BEEF-vdW predicts that GdPdSb [P63mc] (remark: doubtful: it includes the strain energy of another functional's geometry) has a formation energy of -1.0 eV/atom. WC gives Sc3Se2S [Immm] (remark: doubtful: it includes the strain energy of another functional's geometry) a formation energy of -1.8 eV/atom. r²SCAN+D3(BJ) predicts that NbTe2 (niobium ditelluride) [P63/mmc] has a formation energy of -0.5 eV/atom. HSE06 gives IrWO5 [Amm2] a formation energy of -1.3 eV/atom. In the lab, K2NiF6 (Fm-3m) shows a formation enthalpy of -1963 kJ/mol (at 298 K, by solution calorimetry). r²SCAN+rVV10 gives K2NiF6 (potassium hexafluoronickelate(IV)) [Fm-3m] a formation energy of -2.5 eV/atom. HSE06 predicts that Rh4CuAl5 [P4/mmm] (remark: doubtful: it includes the strain energy of another functional's geometry) has a formation energy of -1.1 eV/atom. r2SCAN predicts that Ra2AsI [R-3m] has a formation energy of -1.7 eV/atom. LDA gives TiMo3 [Fm-3m] (remark: doubtful: it includes the strain energy of another functional's geometry) a formation energy of -0.1 eV/atom. vdW-DF3-opt1 predicts that MgTiTa [P4/nmm] has a formation energy of 0.1 eV/atom. BEEF-vdW gives NiPd7B4 [Cm] a formation energy of -0.2 eV/atom. HSE06 gives Nb2Ni3Si Laves phase (remark: doubtful: it includes the strain energy of another functional's geometry) a formation energy of -0.4 eV/atom. HSE06 gives Ag6CdHg2Sn3S6Se6 [P1] a formation energy of -0.3 eV/atom. SevenNet-0 (machine-learned potential) predicts that Sr2Cu3AuSn4 [P1] has a formation energy of -0.4 eV/atom. AM05 predicts that SrCa4Au2 [P21/m] (remark: doubtful: it includes the strain energy of another functional's geometry) has a formation energy of -0.4 eV/atom. r2SCAN predicts that Sc2GaF9 [P-3m1] has a formation energy of -3.8 eV/atom. PBEsol gives TiMn2Pt3 [Cmmm] (remark: not the ground state) a formation energy of -0.5 eV/atom. PBEsol predicts that NiMoB [P4/nbm] has a formation energy of -0.3 eV/atom. HSE06 predicts that YSeO3F [P21/c] has a formation energy of -2.5 eV/atom. r2SCAN gives RbTlIn2I4 [P2/m] a formation energy of -1.0 eV/atom. r2SCAN predicts that TaTiCo4Al10 [C2/m] has a formation energy of -0.1 eV/atom. r²SCAN+SOC gives Cd2Hg2ZnSe5 [I-4m2] a formation energy of -0.6 eV/atom. HSE06 predicts that SrSn2Te3 [P-3m1] has a formation energy of -0.8 eV/atom. LDA predicts that Ba2Mg2ScBi4 [C2/m] (remark: doubtful: it includes the strain energy of another functional's geometry) has a formation energy of -0.8 eV/atom. r2SCAN predicts that Cr2TiHf2N5 [Imm2] has a formation energy of -1.5 eV/atom.